Simulation summary

## LiAuH2 (R-3m)
PET-OMAD-S (machine-learned potential) results
volume per atom: 10.0 Å³ per atom

## LiAuBr2 (R-3m)
PBEsol results
volume per atom: 25.8 Å³ per atom

## InAlO3 (Cmc21)
rev-vdW-DF2 results
volume per atom: 12.4 Å³ per atom

## HoRh2B2C (I4/mmm)
PBEsol results
remark: not the ground state
volume per atom: 12.0 Å³ per atom

## PtPdV6Si4 (Pm)
PET-OMat-S (machine-learned potential) results
volume per atom: 13.6 Å³ per atom

## HfGa3 (Fmmm)
BEEF-vdW results
volume per atom: 17.4 Å³ per atom
experimental value: HfGa3 (I4/mmm): volume = 17.01 Å³/atom (diffraction)

## Ba2SrCaTe4 (P2/m)
r2SCAN results
volume per atom: 39.5 Å³ per atom

## CaLa2Pt2 (P4/mbm)
PBEsol results
volume per atom: 25.5 Å³ per atom

## NaAg5As2S8 (Pm)
PET-OMAD-S (machine-learned potential) results
volume per atom: 22.4 Å³ per atom

## La6Co2Pd (P-31m)
r2SCAN results
volume per atom: 33.1 Å³ per atom

## InSiO3 (P-31m)
PBEsol results
volume per atom: 13.6 Å³ per atom

## ullmannite-type IrSbSe (P213)
r2SCAN results
volume per atom: 20.2 Å³ per atom

## Ca2NH (R-3m)
r²SCAN+rVV10 results
volume per atom: 15.8 Å³ per atom
experimental value: Ca2NH (Fd-3m): volume = 16.28 Å³/atom (293 K, diffraction)

## Ga2Al2PAs3 (Pmm2)
GFN1-xTB (tight binding) results
volume per atom: 22.5 Å³ per atom

## Sr2PtZn (P21/m)
r2SCAN results
volume per atom: 28.6 Å³ per atom

## KGeF3 (P21/m)
PBEsol results
volume per atom: 18.2 Å³ per atom

## Ga2AlAsSb2 (P1)
PBEsol results
volume per atom: 26.7 Å³ per atom

## IrRhSn (Pnma)
PBEsol results
volume per atom: 15.7 Å³ per atom

## Ba3Si2GeO9 (R-3m)
SevenNet-0 (machine-learned potential) results
volume per atom: 12.6 Å³ per atom

## Y2Cu2Ga (Immm)
PBEsol results
volume per atom: 19.0 Å³ per atom

## Hg2Zn3SeS2Te2 (Cm)
vdW-DF2 results
volume per atom: 29.6 Å³ per atom

## Ba3Hf3As5P (Cm)
HISS results
volume per atom: 26.2 Å³ per atom

## Cs8S2TeSe (C2/m)
PBEsol results
remark: doubtful: it relaxed to a cell whose proportions differ from the given one's by over 8%
volume per atom: 47.4 Å³ per atom

## Ta9V3Nb2 (P1)
PBEsol results
volume per atom: 16.7 Å³ per atom

## Hf2Ag7Au (Amm2)
r2SCAN results
volume per atom: 18.2 Å³ per atom

## Ag2In2SSe3 (C2)
PBEsol results
volume per atom: 26.3 Å³ per atom

## CsRbMgCdSb2 (Pmm2)
SCAN results
volume per atom: 35.4 Å³ per atom

## MgCdZn4S2Se4 (P1)
WC results
volume per atom: 23.3 Å³ per atom

## TiCo2Sn (P4/mmm)
PET-OMat-S (machine-learned potential) results
volume per atom: 14.3 Å³ per atom
experimental value: TiCo2Sn (Fm-3m): volume = 13.96 Å³/atom (diffraction)

## Fe2Si3Ge5As3P5 (P1)
PET-OMat-S (machine-learned potential) results
volume per atom: 17.9 Å³ per atom

## MgPt2Al (P4/mmm)
PBEsol results
volume per atom: 14.9 Å³ per atom

## Mg3SnSTe2Se (Cm)
r2SCAN results
volume per atom: 24.8 Å³ per atom